DFT results

Crystal	Space group	Case	Method	Remark	Result	experiment
trigonal ordered Ga0.75Al0.25P	P3m1, #156	-	MACE-MPA-0 (machine-learned potential)	-	volume 21.0 Å^3/atom	-
zinc blende CdTe	-	-	rSCAN	without LO-TO splitting	highest Γ-point phonon frequency 136 1/cm	highest zone-centre phonon 141 cm⁻¹ (Raman scattering)
wurtzite SiGe	P63mc	-	optB88-vdW	-	bulk elastic modulus 74 GPa	-
rhombohedral Ti3HfCP3	R3m, #160	[0001] axis strained uniaxially by -1.5%	PET-OMat-S (machine-learned potential)	-	strain energy Es 1.827 meV/atom; uniaxial stress (tension positive) -2.558 GPa	-
ε-FeSi	-	-	PET-OMat-S+D3(BJ) (machine-learned potential)	-	volume 10.7 Å^3/atom	-
trigonal ordered Cd0.5Zn0.5Se	P3m1, #156	-	GGA-PBEsol	-	volume 25.2 Å^3/atom	-
orthorhombic indium tantalum selenide InTaSe4	Cmmm, #65	-	GGA-PBEsol	-	lowest zone-center optical phonon frequency (negative if imaginary) -45.60 1/cm	-
lead tin chloride PbSnCl4	-	sheet, at the lattice parameters of PbSnBr4	HSE06@PBE	-	ionization energy 7.46 eV	-
tetragonal lead strontium tantalum oxide PbSrTa2O6	P4/mmm, #123	-	GGA-PBE	-	formation energy from the elements -2.47 eV atom⁻¹	-
monoclinic tin mercury zinc telluride SnHgZnTe3	Cm, #8	-	MACE-MPA-0+D3(BJ) (machine-learned potential)	-	formation energy from the elements -0.14 eV atom⁻¹	-
Pt2Ni2GeSi	Cm	-	LDA	-	calculated band-gap energy 0.00 eV	-
L10 NiFe	-	-	GGA-PBE	-	volume 11.3 Å^3/atom	volume 11.49 Å³/atom (diffraction)
orthorhombic titanium niobium silicide TiNbSi4	F222, #22	-	WC	-	DOS near EF (about ±0.2 eV) 0.263 states/eV per atom	-
orthorhombic lithium aluminum sulfide LiAlS2	Pmmm, #47	-	HSE06@PBE	-	calculated band-gap energy 1.53 eV	-
trigonal Ge2Sc2Te5	P-3m1, #164	+2% equibiaxial strain in (0001), other strain components zero	HSE	-	calculated band-gap energy 1.12 eV	-
R8 Ge	-	(0001) biaxial strain, ε = +1%	GGA-PBE	-	DOS near EF (about ±0.2 eV) 0.144 states/eV per atom; strain energy Es 1.826 meV/atom; mean biaxial stress (tension positive) 1.269 GPa	-
orthorhombic GaB5N3P3	Amm2, #38	-	PBEsol+D3	-	electron band mass 0.17 m₀	-
orthorhombic magnesium gold phosphide MgAuP	Pnma, #62	-	GGA-PBEsol	doubtful: it includes the strain energy of another functional's geometry	formation energy from the elements -0.34 eV atom⁻¹	-
rhombohedral scandium copper selenide ScCu3Se3	R-3, #148	(0001) biaxial strain, ε = +1.5%	r²SCAN	-	unit-cell parameter a 6.920 Å; unit cell dimension c 19.13 Å; mass per unit volume 5.933 g/cm³; mean distance to the closest neighbouring atom 2.460 Å; shortest Sc–neighbor distance in the first coordination shell 2.745 Å; longest Sc bond length in the first coordination shell 2.758 Å	unstrained ScCu3Se3 (trigonal, Cu2Gd2/3Se2 type): density 6.34 g/cm³ (X-ray)
monoclinic ordered Sn0.5Si0.5O2	P2, #3	[010] axis strained uniaxially by -1%	r²SCAN	-	electron band mass 0.48 m₀	-
CuPt-ordered InAs0.5Sb0.5	R3m, #160	-	GGA-PBE	-	C44 19.00 GPa; Poisson's ratio νH in the Hill approximation 0.282; HV (empirical estimate) 3.184 GPa; longitudinal wave speed cL in a polycrystal 3.600 km/s; transverse sound velocity vt of the polycrystalline aggregate 1.984 km/s; Debye temperature ΘD from the average sound velocity 205.1 K	-
tetragonal Ti2Pt2SiGe	P-4m2, #115	(001) biaxial strain, ε = -1.6%	PET-OMat-S (machine-learned potential)	-	strain energy Es 5.394 meV/atom; mean biaxial stress (tension positive) -3.121 GPa	-
In5N2P3	Imm2	-0.75% uniaxial strain along [100]	MACE-MPA-0 (machine-learned potential)	-	volume 21.7 Å^3/atom	-
hieratite (K2SiF6)	-	[111] axis strained uniaxially by +1.5%	GGA-PBEsol	-	strain energy Es 0.267 meV/atom; uniaxial stress (tension positive) 0.404 GPa	-
monoclinic hafnium titanium niobium oxide Hf2TiNbO8	P2, #3	-	GGA-PBEsol	-	magnetic moment per atom 0.06 μB per atom	-
trigonal ordered WS0.75Se1.25	P3m1, #156	[0001] axis strained uniaxially by +2.25%	r2SCAN+D3(BJ)	-	calculated band-gap energy 0.90 eV	-
cristobalite-type BPO4	-	-	GGA-PBEsol	-	electron band mass 0.58 m₀	-
rhombohedral B5P3As2	R3m, #160	[0001] axis strained uniaxially by +1.5%	GGA-PBEsol	-	average Poisson strain -0.143 %	-
trigonal TiSiC2	P3m1, #156	ordered, space group P3m1, 38% unlike pairs	GGA-PBEsol	-	electron band mass 1.11 m₀	-
orthorhombic InGaPSb	Pmm2, #25	(001) biaxial strain, ε = +2%	r²SCAN	-	volume 27.7 Å^3/atom	-
BiSbSe3	-	sheet, both in-plane lattice constants changed by -1%	HSE	doubtful: the step to a band edge, which was taken from another method's bands, may not hold here	calculated band-gap energy 1.15 eV	-
orthorhombic TiSi2O6	C222, #21	-	GGA-PBE	-	volume 15.9 Å^3/atom	-